First-principles data

Calculations on Li2Cu2WS4 (I-42m) with PET-OMat-S (machine-learned potential) yield a bulk modulus of 47 GPa.

Calculations on LaScB2O6 (R-3) ([11-20] axis strained uniaxially by +1.5%) with PBE0 yield a calculated E_gap of 7.38 eV.

Calculations on ordered Ta0.5Nb0.5Co3 (Fm-3m) with MACE-MPA-0 (machine-learned potential) (remark: without LO-TO splitting) yield a highest-frequency Γ mode without LO–TO splitting of 261 1/cm.

Calculations on klockmannite copper(II) selenide (P6_3/mmc) (+1.2% isotropic strain within the (0001) plane) with PET-OMAD-S (machine-learned potential) yield a ΔE vs. the undeformed cell of 3.317 meV per atom and a half-trace of the in-plane stress tensor (compression negative) of 2.231 GPa.

Calculations on AgCuAl3 (R3m) with PBE yield a unit-cell parameter a of 2.868 Å, a calculated density of 5.322 g/cm^3 and a mean nearest-neighbor separation of 2.706 Å.

With PBEsol, we obtain for nickel (Ni) (Fm-3m) (+0.8% isotropic strain within the (111) plane) a calculated E_gap of 0.00 eV. Experiment gives unstrained Ni (Fm-3m) a band gap of 0 eV (a metal, no gap).

Calculations on a sheet of GST124 (GeSb2Te4) with PBEsol yield a mean nearest-neighbor separation of 2.965 Å, a distance between the outermost atomic planes of 10.75 Å, a unit-cell parameter a of 4.217 Å and an average of the 6 shortest interatomic distances from the Ge site of 2.955 Å.

With r²SCAN+rVV10, we obtain for In2AsN (P-4m2) (-1% isotropic strain within the (001) plane) a calculated E_gap of 0.00 eV.

With PBE, we obtain for Lu3V2MnGe6 (Cmmm) an atomic volume of 17.6 Å^3/atom.

Calculations on Ba3Pb3Nb4S16 (C2/m) with PBEsol yield an E_f of -1.05 eV atom⁻¹.

Calculations on Y2CaSe4 (Fd-3m) with PBE yield a calculated density of 4.077 g/cm^3, a mean nearest-neighbor separation of 2.844 Å, a unit-cell parameter a of 12.03 Å and an average of the 4 shortest interatomic distances from the Ca site of 2.828 Å. In the lab, Y2CaSe4 (Yb3Se4 type) shows a density of 4.47 g/cm³ (X-ray).

With PBE, we obtain for In2AlP2As (Imm2) ([010] axis strained uniaxially by -2%) an atomic volume of 25.3 Å^3/atom.

Calculations on rutile germania (P4_2/mnm) ([001] axis strained uniaxially by -2.4%) with PET-OMAD-S (machine-learned potential) (remark: without LO-TO splitting) yield a highest-frequency Γ mode without LO–TO splitting of 816 1/cm. Experimentally, unstrained GeO2 (rutile, P42/mnm) has a highest zone-centre phonon of 870 cm⁻¹ (single crystal, nonpolarized backscattering Raman).

With PBE, we obtain for CdAl2O4 (Pnma) a directionally averaged hole effective mass (harmonic mean) of 2.962 mₑ.

With PET-MAD-S 1.6 (machine-learned potential), we obtain for Zr2Nb3N5 (R-3m) (at 3 GPa) an atomic volume of 11.2 Å^3/atom.

With r²SCAN+rVV10, we obtain for Ga4N3Sb (P3m1) (under an applied pressure of 0.5 GPa) a near-Fermi-level density of states (DOS, window half-width ≈ 0.2 eV) of 0.127 states/eV per atom.